Simulation summary

When ordered Mg0.25Cd0.25Zn0.5S (I-42m, #121) is calculated with r2SCAN+rVV10, averaged at 300 K, the average hole effective mass is 0.98 mₑ. We ran r2SCAN+rVV10 on Ta2Cr (P42/mnm) and found that its bulk elastic modulus is 181 GPa. When the (0001) surface of MnZrO3 (R-3) is calculated with r²SCAN, the VBM depth below vacuum is 4.47 eV. When Ga3YS6 (R-3, #148) is calculated with r²SCAN, the mass density is 3.90 g/cc, the E_hull (compound itself excluded from the hull) is 141 meV atom⁻¹ and the energy of cohesion is 4.11 eV/atom. When thortveitite-type Mg2As2O7 (C2/m) is calculated with r2SCAN+U, the theoretical smallest direct band-gap energy E_g,dir is 4.31 eV. When LaSc7Cr8Te8O48 (P-1) is calculated with HSE06, the mean atomic volume is 11.4 Å^3/atom. When Sn15Be16TcAs32 (P-4, #81) is calculated with r²SCAN (remark: the magnetic order is undecided), the net spin moment is 0.02 μB per atom. We ran py-sc-fermi, on r2SCAN's energies with HSE06's band edges on ZnBaO2 (P3_121, #152) and found that its log10 of the dissolved donor concentration in cm⁻³ is 18.0. When CaTe2O5 (P21/c) is calculated with r2SCAN+U, scaled to measurement, the r2SCAN+U-derived photon energy of Mn(II) emission is 2.02 eV. When Al5Sb3Te3 (Cm) is calculated with HSE06, the theoretical smallest direct band-gap energy E_g,dir is 1.79 eV and the theoretical band gap with SOC is 1.58 eV. When ordered Hg0.25Cd0.75Se (Pmn2_1, #31) is calculated with the study of doping limits (r2SCAN+rVV10, against HSE06's band edges), the n-type Fermi-level limit below E_C is -0.526 eV. Measurements on MnTe (F-43m) find a Young's modulus of 34 GPa (film, nanoindentation on the). We ran r²SCAN on rock-salt MnTe (Fm-3m) and found that its G is 34 GPa and its E is 84 GPa. We ran r²SCAN on the (0001) surface of Zr5Pb3Sn (P63/mcm) and found that its WF is 3.70 eV. We ran PBEsol on the (10-10) surface of Hf2InC MAX phase (P63/mmc) and found that its WF is 3.96 eV. We ran r2SCAN+U on Y3WO7 (Cmcm) (remark: the magnetic order is undecided) and found that its net spin moment is 0.09 μB per atom. We ran the study of a defect (r2SCAN, against HSE06's band edges, with one trapped carrier's self-interaction removed) on the point defect In_{Ge} in olivine-type Mg2GeS4 and found that its defect formation energy at mid-gap under the most favorable growth conditions is 0.54 eV and its defect formation energy at mid-gap on the lowest-energy site under the most favorable growth conditions is 0.54 eV.